compound & space group & case & functional & remark & result & lab value \\
\hline
tetragonal In2S3 & - & at T = 300 K & DFT (r2SCAN) & - & lattice thermal conductivity κL in the a direction 2.2 W/m-K; κL,b 2.2 W/m-K; LTC along the c-axis 2.5 W/m-K & - \\
SnCrSe3 & P2_1/m & at T = 300 K & r2SCAN+rVV10 & metallic, and in good metals electrons carry most of the heat; the lattice part leaves out scattering by electrons, so may be too high & phonon thermal conductivity (κph) 3.8 W/m-K; phonon thermal conductivity of the isotopically pure crystal 3.9 W/m-K; polycrystalline lattice thermal conductivity (100 nm grain size) 2.3 W/m-K; lattice thermal diffusivity 2.3 mm²/s; volumetric heat capacity at constant volume 1.68 MJ/(m³ K); mode-heat-capacity-weighted average anharmonic linewidth as a percentage of frequency 1.3 & - \\
hollandite-type MnO2 & - & at T = 600 K & r2SCAN+U & - & phonon thermal conductivity (κph) 24 W/m-K; phonon thermal conductivity of the isotopically pure crystal 24 W/m-K; polycrystalline lattice thermal conductivity (100 nm grain size) 15 W/m-K; lattice thermal diffusivity 7.4 mm²/s; volumetric heat capacity at constant volume 3.31 MJ/(m³ K); mode-heat-capacity-weighted average anharmonic linewidth as a percentage of frequency 1.1 & - \\
CdLu2S4 & Fd-3m & at T = 300 K & DFT (r2SCAN) & - & phonon thermal conductivity (κph) 7.3 W/m-K; phonon thermal conductivity of the isotopically pure crystal 7.4 W/m-K; polycrystalline lattice thermal conductivity (100 nm grain size) 2.9 W/m-K; lattice thermal diffusivity 4.6 mm²/s; volumetric heat capacity at constant volume 1.59 MJ/(m³ K); mode-heat-capacity-weighted average anharmonic linewidth as a percentage of frequency 1.6 & - \\
Sb2S3 & P-1 & at T = 300 K & r2SCAN+rVV10 & - & phonon thermal conductivity (κph) 0.75 W/m-K; phonon thermal conductivity of the isotopically pure crystal 0.76 W/m-K; polycrystalline lattice thermal conductivity (100 nm grain size) 0.63 W/m-K; lattice thermal diffusivity 0.55 mm²/s; volumetric heat capacity at constant volume 1.37 MJ/(m³ K); mode-heat-capacity-weighted average anharmonic linewidth as a percentage of frequency 2.1 & Sb2S3 (Pnma): thermal conductivity = 1.3 W/(m K) (300 K) \\
MoCuO4 & P-1 & at T = 300 K & DFT (r2SCAN) & - & phonon thermal conductivity (κph) 5.4 W/m-K; phonon thermal conductivity of the isotopically pure crystal 5.5 W/m-K; polycrystalline lattice thermal conductivity (100 nm grain size) 4.0 W/m-K; lattice thermal diffusivity 2.1 mm²/s; volumetric heat capacity at constant volume 2.56 MJ/(m³ K); mode-heat-capacity-weighted average anharmonic linewidth as a percentage of frequency 2.1 & - \\
CuAu-ordered Ga2AsP & P-4m2 & at 300 K & DFT (r2SCAN) & - & phonon thermal conductivity (κph) 45 W/m-K; phonon thermal conductivity of the isotopically pure crystal 46 W/m-K; polycrystalline lattice thermal conductivity (100 nm grain size) 14 W/m-K; lattice thermal diffusivity 26 mm²/s; volumetric heat capacity at constant volume 1.74 MJ/(m³ K); mode-heat-capacity-weighted average anharmonic linewidth as a percentage of frequency 0.53 & GaP0.5As0.5 (alloy, F-43m): thermal conductivity = 0.14 W/(cm K), or 14 W/(m K) (polycrystal, 273 K, Te-, Se- or Si-doped, n = 2-4e18 cm-3) \\
Ru7Co & P-6m2 & at T = 600 K & DFT (r2SCAN) & metallic, and in good metals electrons carry most of the heat; the lattice part leaves out scattering by electrons, so may be too high & phonon thermal conductivity (κph) 9.7 W/m-K; phonon thermal conductivity of the isotopically pure crystal 11 W/m-K; polycrystalline lattice thermal conductivity (100 nm grain size) 8.2 W/m-K; lattice thermal diffusivity 3.2 mm²/s; volumetric heat capacity at constant volume 3.08 MJ/(m³ K); mode-heat-capacity-weighted average anharmonic linewidth as a percentage of frequency 0.71 & - \\
Cd4SeS3 & R3m & at T = 300 K & r2SCAN+rVV10 & - & phonon thermal conductivity (κph) 6.0 W/m-K; phonon thermal conductivity of the isotopically pure crystal 6.2 W/m-K; polycrystalline lattice thermal conductivity (100 nm grain size) 3.4 W/m-K; lattice thermal diffusivity 4.0 mm²/s; volumetric heat capacity at constant volume 1.50 MJ/(m³ K); mode-heat-capacity-weighted average anharmonic linewidth as a percentage of frequency 1.4 & - \\
La2O2CN2 & P-3m1 & at T = 300 K & DFT (r2SCAN) & - & phonon thermal conductivity (κph) 7.2 W/m-K; phonon thermal conductivity of the isotopically pure crystal 7.2 W/m-K; polycrystalline lattice thermal conductivity (100 nm grain size) 5.3 W/m-K; lattice thermal diffusivity 3.8 mm²/s; volumetric heat capacity at constant volume 1.89 MJ/(m³ K); mode-heat-capacity-weighted average anharmonic linewidth as a percentage of frequency 3.7 & - \\
RhFeSr2O6 & R-3 & at T = 300 K & r2SCAN+U & - & phonon thermal conductivity (κph) 2.7 W/m-K; phonon thermal conductivity of the isotopically pure crystal 2.7 W/m-K; polycrystalline lattice thermal conductivity (100 nm grain size) 2.5 W/m-K; lattice thermal diffusivity 0.94 mm²/s; volumetric heat capacity at constant volume 2.82 MJ/(m³ K); mode-heat-capacity-weighted average anharmonic linewidth as a percentage of frequency 4.0 & - \\
Zn2PdO4 & Imma & at 600 K & DFT (r2SCAN) & - & phonon thermal conductivity (κph) 7.4 W/m-K; phonon thermal conductivity of the isotopically pure crystal 7.4 W/m-K; polycrystalline lattice thermal conductivity (100 nm grain size) 4.6 W/m-K; lattice thermal diffusivity 2.1 mm²/s; volumetric heat capacity at constant volume 3.51 MJ/(m³ K); mode-heat-capacity-weighted average anharmonic linewidth as a percentage of frequency 3.4 & - \\
Fe2MgCu3O8 & R-3m & at T = 300 K & r2SCAN+U & metallic, and in good metals electrons carry most of the heat; the lattice part leaves out scattering by electrons, so may be too high & lattice thermal conductivity κL in the a direction 9.6 W/m-K; κL,b 9.6 W/m-K; LTC along the c-axis 11 W/m-K & - \\
Ca2SrAs2 & P-3m1 & at T = 600 K & r2SCAN+rVV10 & - & phonon thermal conductivity (κph) 1.8 W/m-K; phonon thermal conductivity of the isotopically pure crystal 1.8 W/m-K; polycrystalline lattice thermal conductivity (100 nm grain size) 1.4 W/m-K; lattice thermal diffusivity 1.3 mm²/s; volumetric heat capacity at constant volume 1.36 MJ/(m³ K); mode-heat-capacity-weighted average anharmonic linewidth as a percentage of frequency 3.4 & - \\
MgGaO(BO3) & Pnma & at 300 K & DFT (r2SCAN) & - & phonon thermal conductivity (κph) 8.0 W/m-K; phonon thermal conductivity of the isotopically pure crystal 8.2 W/m-K; polycrystalline lattice thermal conductivity (100 nm grain size) 5.2 W/m-K; lattice thermal diffusivity 2.8 mm²/s; volumetric heat capacity at constant volume 2.87 MJ/(m³ K); mode-heat-capacity-weighted average anharmonic linewidth as a percentage of frequency 1.9 & - \\
LaFeAsO & P4/nmm & at 600 K & DFT (r2SCAN) & - & lattice thermal conductivity κL in the a direction 6.5 W/m-K; κL,b 6.5 W/m-K; LTC along the c-axis 2.7 W/m-K & - \\
NbNaSeS & P6_3mc & at T = 300 K & DFT (r2SCAN) & - & lattice thermal conductivity κL in the a direction 14 W/m-K; κL,b 14 W/m-K; LTC along the c-axis 3.2 W/m-K & - \\
Sn7TiO16 & Immm & at T = 300 K & DFT (r2SCAN) & - & lattice thermal conductivity κL in the a direction 24 W/m-K; κL,b 22 W/m-K; LTC along the c-axis 25 W/m-K & - \\
AgBO2 & I-42d & at T = 600 K & DFT (r2SCAN) & - & lattice thermal conductivity κL in the a direction 4.4 W/m-K; κL,b 4.4 W/m-K; LTC along the c-axis 4.4 W/m-K & - \\
Ag2SiO3 & P212121 & at 300 K & DFT (r2SCAN) & - & lattice thermal conductivity κL in the a direction 2.0 W/m-K; κL,b 1.1 W/m-K; LTC along the c-axis 1.4 W/m-K & - \\
Y2BaSi3O10 & P2_1/m & at T = 300 K & DFT (r2SCAN) & - & phonon thermal conductivity (κph) 3.1 W/m-K; phonon thermal conductivity of the isotopically pure crystal 3.1 W/m-K; polycrystalline lattice thermal conductivity (100 nm grain size) 2.3 W/m-K; lattice thermal diffusivity 1.5 mm²/s; volumetric heat capacity at constant volume 2.10 MJ/(m³ K); mode-heat-capacity-weighted average anharmonic linewidth as a percentage of frequency 1.8 & - \\
AlInCu2S4 & I-42m & at T = 300 K & DFT (r2SCAN) & - & lattice thermal conductivity κL in the a direction 7.1 W/m-K; κL,b 7.1 W/m-K; LTC along the c-axis 6.0 W/m-K & - \\
γ′-V2O5 & Pnma & at T = 300 K & DFT (r2SCAN) & - & phonon thermal conductivity (κph) 2.2 W/m-K; phonon thermal conductivity of the isotopically pure crystal 2.2 W/m-K; polycrystalline lattice thermal conductivity (100 nm grain size) 1.9 W/m-K; lattice thermal diffusivity 1.0 mm²/s; volumetric heat capacity at constant volume 2.16 MJ/(m³ K); mode-heat-capacity-weighted average anharmonic linewidth as a percentage of frequency 4.2 & V2O5 (Pmmn): thermal conductivity = 4.4 W/(m K) (298 K) \\
Li7NbO6 & R3 & at 300 K & DFT (r2SCAN) & - & lattice thermal conductivity κL in the a direction 3.4 W/m-K; κL,b 3.4 W/m-K; LTC along the c-axis 4.7 W/m-K & - \\